{"formula": "KLaNb2O6", "sg": "P4/mmm", "xc": "PBE", "bulk modulus B0 [GPa]": 178}
{"formula": "NiPdSi", "sg": "F-43m", "xc": "PBE", "bulk modulus B0 [GPa]": 161}
{"formula": "alpha-quartz SiO2", "xc": "non-SCC DFTB (tight binding)", "bulk modulus B0 [GPa]": 25, "experimental value": "bulk modulus = 39 GPa (quartz, 298 K)"}
{"formula": "Mg2Zn3S3Se2", "sg": "R3m", "xc": "PET-MAD-S 1.6 (machine-learned potential)", "bulk modulus B0 [GPa]": 61}
{"formula": "rocksalt HfN", "xc": "PBE", "bulk modulus B0 [GPa]": 270, "experimental value": "bulk modulus = 260 GPa"}
{"formula": "TaWTi2Si4", "sg": "Pmm2", "xc": "PET-OMat-S (machine-learned potential)", "bulk modulus B0 [GPa]": 159}
{"formula": "Cu4SnSiO8", "sg": "C2/m", "xc": "SevenNet-0 (machine-learned potential)", "bulk modulus B0 [GPa]": 135}
{"formula": "MoRuSi", "sg": "F-43m", "xc": "PBEsol", "bulk modulus B0 [GPa]": 229}
{"formula": "SnGeSi2O8", "sg": "P2/m", "xc": "PBEsol", "bulk modulus B0 [GPa]": 255}
{"formula": "CaMg2Bi2", "sg": "P-3m1", "xc": "PBEsol", "bulk modulus B0 [GPa]": 38, "experimental value": "bulk modulus = 37 GPa (synchrotron XRD in a diamond anvil cell)"}
{"formula": "W5Ge4Si6", "sg": "Cm", "xc": "MACE-MPA-0 (machine-learned potential)", "bulk modulus B0 [GPa]": 249}
{"formula": "Sn5C2Ge3", "sg": "I-4m2", "xc": "PET-OMAD-S (machine-learned potential)", "bulk modulus B0 [GPa]": 71}